DFT results

Calculations on monoclinic NbTaSrBaO7 in No. 8 with HSE06 yield a theoretical minimum direct band gap of 3.71 eV and a theoretical band gap with SOC of 3.24 eV.
Calculations on trigonal HgRa3Na2As2S2 in No. 164 with r2SCANh yield a theoretical minimum direct band gap of 1.91 eV, a theoretical band gap with SOC of 1.63 eV and a density of 5.62 g/cc.
Calculations on monoclinic SnKSiP2 in No. 12 with HSE06 yield a theoretical minimum direct band gap of 1.85 eV.
With HSE06, we obtain for rhombohedral Ac2YCsSb2Te2 in No. 166 a theoretical minimum direct band gap of 1.55 eV and a theoretical band gap with SOC of 0.45 eV.
With HSE06, we obtain for Mg3Cr2F12 in P21/c a theoretical minimum direct band gap of 5.55 eV.
Calculations on monoclinic NbTaLaCsO7 in No. 8 with r²SCAN yield a theoretical minimum direct band gap of 2.51 eV.
Calculations on monoclinic AgNa5Ge2Se7 in No. 15 with HSEsol yield a theoretical minimum direct band gap of 2.09 eV, a theoretical band gap with SOC of 2.08 eV, a density of 4.04 g/cc and an E_hull (compound itself excluded from the hull) of -5 meV per atom.
With HSE06, we obtain for orthorhombic MgLi2O2 in No. 73 a theoretical minimum direct band gap of 5.62 eV.
With r2SCANh, we obtain for monoclinic V3YO6 in No. 12 a theoretical minimum direct band gap of 1.85 eV, a density of 4.72 g/cc and an E_hull (compound itself excluded from the hull) of 62 meV per atom.
Calculations on tetragonal V4CaO9 in No. 85 with HSE06 yield a theoretical minimum direct band gap of 4.03 eV, a density of 3.65 g/cc and an E_hull (compound itself excluded from the hull) of 3 meV per atom.
Calculations on TiSnVO6 in P42nm with r2SCAN+U yield a theoretical minimum direct band gap of 1.60 eV.
With HSE06, we obtain for monoclinic SrCaO4H2 in No. 12 a theoretical minimum direct band gap of 4.77 eV and a theoretical band gap with SOC of 4.48 eV.
With r2SCANh, we obtain for Ge6Si6PoS23 in P1 a theoretical minimum direct band gap of 2.54 eV, a theoretical band gap with SOC of 2.44 eV, a density of 2.99 g/cc and an E_hull (compound itself excluded from the hull) of 29 meV per atom.
Calculations on cubic CsBI4 in No. 216 with HSE06 yield a theoretical minimum direct band gap of 3.07 eV.
Calculations on CaBeSi2S6 in I4/mcm with HSE06 yield a theoretical minimum direct band gap of 3.95 eV.
With HSE06, we obtain for Sc5O3N3 in Cmcm a theoretical minimum direct band gap of 2.60 eV.
Calculations on MgSnF4 in C2 with HSE06 yield a theoretical minimum direct band gap of 4.48 eV.
With HSE06, we obtain for Cs3Mn2Se4 in Cmcm a theoretical minimum direct band gap of 1.39 eV.
Calculations on trigonal InCaS2Cl in No. 156 with HSE06 yield a theoretical minimum direct band gap of 2.30 eV, a theoretical band gap with SOC of 2.27 eV, a density of 3.02 g/cc and an E_hull (compound itself excluded from the hull) of 17 meV per atom.
With HSE06, we obtain for spinel MgSc2Se4 in Fd-3m a theoretical minimum direct band gap of 2.01 eV and a theoretical band gap with SOC of 1.86 eV. When it is measured, the optical gap is 2.3 eV (a weak edge, below a stronger one near 2.8 eV, at 295 K, from a Tauc plot of absorption, on a powder) and the band gap is 2.3 eV (powder, optical absorption).
Calculations on InVO4 in Cmcm with r2SCAN+U yield a theoretical minimum direct band gap of 3.62 eV and a theoretical band gap with SOC of 3.62 eV.
With HSE06, we obtain for YInS2 in C2 a theoretical minimum direct band gap of 1.14 eV.
With HSE06, we obtain for orthorhombic AlNaK2As2 in No. 72 a theoretical minimum direct band gap of 2.17 eV.
Calculations on triclinic Al3CuO6 in No. 2 with HSE06 yield a theoretical minimum direct band gap of 2.84 eV.
Calculations on monoclinic lanthanum tantalate in No. 13 with HSE06 yield a theoretical minimum direct band gap of 5.83 eV and a theoretical band gap with SOC of 5.53 eV.
Calculations on triclinic Mg3Gd4CaLi4Si4O16F8 in No. 1 with HSE06 yield a theoretical minimum direct band gap of 5.92 eV.
With HSE06, we obtain for Mg3Se2I2 in R-3m a theoretical minimum direct band gap of 3.68 eV and a theoretical band gap with SOC of 2.75 eV.
With HSE06, we obtain for orthorhombic Zn3K2Se4 in No. 72 a theoretical minimum direct band gap of 3.01 eV, a density of 4.12 g/cc and an E_hull (compound itself excluded from the hull) of 0 meV per atom. As measured, Zn3K2Se4 (P2/c) has a band gap of 2.97 eV (powder, diffuse reflectance).
Calculations on tetragonal Ac2LiNaO2Te2 in No. 129 with HSE06 yield a theoretical minimum direct band gap of 3.03 eV and a theoretical band gap with SOC of 2.67 eV.
Calculations on orthorhombic PbCa2F6 in No. 62 with HSE06 yield a theoretical minimum direct band gap of 6.19 eV.
With HSE06, we obtain for trigonal Cu3KSe2 in No. 164 a theoretical minimum direct band gap of 2.50 eV.
Calculations on triclinic PbGe12Si11O48 in No. 1 with HSE06 yield a theoretical minimum direct band gap of 4.49 eV and a theoretical band gap with SOC of 4.51 eV.